DFT results

ordered Sn₀.₅Ge₀.₅Te (Cm, monoclinic), +1.2% shear, axes [001] and [010]; HSE; calculated smallest direct gap 0.518 eV
ScAl₃O₆ (P3̄m1, trigonal), under biaxial strain of -1% in the (0001) plane; HSE; calculated smallest direct gap 6.196 eV
ordered Sn₀.₇₅Ge₀.₂₅O₂ (C2/m, monoclinic); GGA-PBE; calculated smallest direct gap 0.984 eV
BeZn₃Hg₃S₇ (R3m, rhombohedral); DFT-LDA; calculated smallest direct gap 0.298 eV
Sn₂Ge₂SSe₃ (Pm, monoclinic); PW91; calculated smallest direct gap 0.836 eV
CdSnS₂ (R3m, rhombohedral), +1.5% [11̄00] uniaxial strain, lateral dimensions fixed; PBE0@PBE; calculated smallest direct gap 1.250 eV
GeSi₂O₆ (C222, orthorhombic); HSE; calculated smallest direct gap 6.234 eV
wurtzite ZnTe (P63mc), +1% biaxial strain in the (0001) plane; HSE06@PBE; calculated smallest direct gap 1.880 eV; vs experiment: ZnTe (P63mc): band gap 2.3 eV (nanostructure, micro-photoluminescence of single nanowires at room temperature)
ordered MoS₀.₂₅Se₁.₇₅ (P3m1, trigonal), under biaxial strain of +1% in the (0001) plane; HSE06@PBE; calculated smallest direct gap 1.488 eV
ordered Mg₀.₅Zn₀.₅O (P3m1, trigonal); PBE0@PBE; calculated smallest direct gap 4.461 eV; vs experiment: Mg0.5Zn0.5O (alloy, P63mc): band gap 4.5 eV (film)
cubic Ba₂BiTaO₆ (Fm3̄m, cubic); HSE06@PBE; calculated smallest direct gap 3.765 eV; vs experiment: Ba2BiTaO6 (R-3): band gap 3.2 eV (film, 40 nm, optical absorption)
ordered Sc₀.₅In₀.₅N (Pm, monoclinic), uniaxial strain ε = +1.5% along [100]; GGA-PBE; calculated smallest direct gap 1.564 eV
WMoSe₃Te (P3m1, trigonal), -2.25% [11̄00] uniaxial strain, lateral dimensions fixed; HSE06@PBE; calculated smallest direct gap 1.726 eV
BeZnO₂ (P3m1, trigonal), under biaxial strain of -0.75% in the (0001) plane; PBE0@PBE; calculated smallest direct gap 4.657 eV
Na3ScF6 (P21/c); r²SCAN; calculated smallest direct gap 7.911 eV
argutite (germanium(IV) oxide); HSE03; calculated smallest direct gap 3.147 eV; vs experiment: band gap 4.6 eV (rutile, single crystal, spectroscopic ellipsometry)